DFT results

| Formula | Symmetry | Case | Functional | Result | observed |
|---|---|---|---|---|---|
| Ba2O6PbTi | Amm2 | - | SevenNet-l3i5 (machine-learned potential) | minimum optical phonon frequency ω_min at the Γ point (imaginary modes negative) 72.28 cm^-1 | - |
| Cs2SnF6 | Fm-3m | at 5 GPa | DFT-PBEsol | minimum optical phonon frequency ω_min at the Γ point (imaginary modes negative) 82.73 cm^-1; average high-frequency dielectric constant 2.405; polarization-averaged long-wavelength refractive index 1.551; n_e − n_o 0.000 | - |
| Ag5NiSn2 | Pm | - | PET-OMat-S (machine-learned potential) | minimum optical phonon frequency ω_min at the Γ point (imaginary modes negative) 21.87 cm^-1 | - |
| KNaSe | F-43m | cell parameters taken from RbNaSe | MACE-MPA-0 (machine-learned potential) | minimum optical phonon frequency ω_min at the Γ point (imaginary modes negative) 94.89 cm^-1 | - |
| In3P2Sb | I-4m2 | - | DFT-PBE | minimum optical phonon frequency ω_min at the Γ point (imaginary modes negative) 43.71 cm^-1 | - |
| NaCl-type tin selenide | - | ε_[001] = -1.5%, uniaxial | DFT (LDA) | minimum optical phonon frequency ω_min at the Γ point (imaginary modes negative) 55.54 cm^-1 | - |
| Al3As2Sb | P3m1 | biaxially strained by -0.5% in the (0001) plane | SevenNet-0+D3(BJ) (machine-learned potential) | minimum optical phonon frequency ω_min at the Γ point (imaginary modes negative) 26.80 cm^-1 | - |
| CaHgI3 | R3c | - | PET-MAD-S 1.6 (machine-learned potential) | minimum optical phonon frequency ω_min at the Γ point (imaginary modes negative) -52.62 cm^-1 | - |
| CdO2Zn | P3m1 | biaxially strained by +1.5% in the (0001) plane | DFT-PBE | minimum optical phonon frequency ω_min at the Γ point (imaginary modes negative) 71.19 cm^-1 | - |
| hcp silver | - | - | RPBE | minimum optical phonon frequency ω_min at the Γ point (imaginary modes negative) 62.58 cm^-1 | - |
| CFKO3Sr | P-6m2 | ε_[0001] = +0.75%, uniaxial | DFT (r2SCAN) | minimum optical phonon frequency ω_min at the Γ point (imaginary modes negative) 70.64 cm^-1; average high-frequency dielectric constant 2.244; polarization-averaged long-wavelength refractive index 1.498; n_e − n_o -0.108 | unstrained CFKO3Sr (P-6m2): size of the birefringence = 0.1049 (at 1064 nm, refractive indices measured at five wavelengths) |
| Al2GaSb3 | Imm2 | uniaxially strained by +2.25% along [010], zero transverse strain | DFT-PBEsol | minimum optical phonon frequency ω_min at the Γ point (imaginary modes negative) 59.07 cm^-1 | - |